Calculated properties

| compound | symmetry | system | experimental value | method | volume [Å³/atom] |
|---|---|---|---|---|---|
| CuH2OCl | Cmcm | - | - | MACE-MPA-0+D3(BJ) (machine-learned potential) | 11.6 |
| zinc blende aluminum antimonide | - | ε_biax = +4.5% in the (111) plane | unstrained AlSb (F-43m): volume 28.86 Å³/atom (diffraction) | DFT (PBE) | 32.5 |
| ordered Ba₀.₅Sr₀.₅Zr₀.₅Ti₀.₅O₃ | Pmm2 | ε_biax = +3% in the (001) plane | - | MACE-MPA-0 (machine-learned potential) | 14.7 |
| AlB₃P₄ | Imm2 | - | - | GFN1-xTB (tight binding) | 18.8 |
| ordered Sn₀.₂₅Si₀.₇₅O₂ | C2 | ε_biax = -2% in the (001) plane | - | DFT (PBE) | 15.8 |
| hexagonal cadmium selenide | - | - | volume 28.05 Å³/atom (diffraction) | DFT (PBEsol) | 28.0 |
| CdHgSeTe | Pmm2 | -2% biaxial strain in the (001) plane | - | PBEsol+SOC | 31.0 |
| Bi₂TaPO₈ | Cm | - | - | MACE-MPA-0 (machine-learned potential) | 12.7 |
| Ag2CuNbO4 | P-6m2 | - | - | DFT (PBEsol) | 13.1 |
| magnesium selenide | P6₃mc | - | - | DFT-LDA | 25.3 |
| Y166 | P6/mmm | uniaxial strain ε = +2.4% along [0001] | - | SevenNet-l3i5 (machine-learned potential) | 18.2 |
| CuAlC₂O₆ | R3̄ | ε_biax = -0.75% in the (0001) plane | - | r2SCAN meta-GGA | 9.0 |
| CoFe | Pm3̄m | - | volume 11.66 Å³/atom (diffraction) | DFT (PBEsol) | 10.9 |
| ZrVCSn | Pmm2 | - | - | PET-MAD-S 1.6 (machine-learned potential) | 19.0 |
| TiSn₂Se₆ | R3̄ | ε_biax = -0.5% in the (0001) plane | - | DFT-LDA | 23.0 |
| chalcopyrite AgGaSe2 | I-42d | - | volume 24.26 Å³/atom (diffraction) | WC | 24.5 |
| InAlSe3 | Cm | - | - | DFT (PBEsol) | 24.0 |
| fcc cobalt | - | - | volume 11.13 Å³/atom (diffraction) | DFT (PBE) | 10.9 |
| CuInMn₂O₆ | C2/c | - | - | PBE+U | 12.2 |
| 51R-silicon carbide | R3m | - | volume 10.34 Å³/atom (51-layer polytype, diffraction) | r2SCAN meta-GGA | 10.3 |
| Mn2Fe5 | R-3m | +3% uniaxial strain along [0001] | - | MACE-MPA-0 (machine-learned potential) | 11.2 |
| hafnium nitride | P6₃/mmc | uniaxial strain ε = -1.6% along [0001] | unstrained HfN (Fm-3m): volume 11.53 Å³/atom (diffraction) | PET-MAD-S 1.6 (machine-learned potential) | 11.4 |
| HfPdSi | Pnma | - | volume 16.05 Å³/atom (diffraction) | DFT (PBE) | 16.3 |
| ordered Mg₀.₂₅Zn₀.₇₅Te | Cm | - | - | DFT (PBE) | 30.8 |